- ZrTi<sub>2</sub>FeNi<sub>2</sub> (P2<sub>1</sub>/m, No. 11), -1% isotropic strain within the (001) plane: PET-OMAD-S (machine-learned potential) volume 14 Å³ per atom
- Ge<sub>2</sub>SiN<sub>4</sub> (R3m, No. 160), +0.75% isotropic strain within the (0001) plane: DFT (PBE) perpendicular strain ε<sub>⊥</sub> along the (0001) normal -0.198 %
- GeSi<sub>5</sub>N<sub>8</sub> (F-43m, No. 216): HSE06@PBE calculated lowest direct band-gap energy E<sub>dir</sub> 4.871 eV
- ZrTaNbVC4 (R3m), +3% biaxial strain in the (0001) plane: r²SCAN+D3(BJ)-ATM+SOC Fermi-level density of states 0.443 states/eV per atom
- MoSn3S8 (R-3m): r2SCAN meta-GGA formation energy from the elements -0.5 eV per atom
- B<sub>2</sub>AsSb (P-4m2, No. 115), +1% isotropic strain within the (001) plane: DFT-LDA (remark: without LO-TO splitting) maximum zone-center phonon frequency (no LO-TO splitting) 672 1/cm
- BaSc<sub>2</sub>HfO<sub>6</sub> (P4/mmm, No. 123): DFT (PBE) orientationally averaged effective hole mass (harmonic average) 1.028 m₀
- MnP-type nickel monogermanide: PET-OMAD-S (machine-learned potential) volume 13 Å³ per atom; vs observed: volume = 13.40 Å³/atom (diffraction)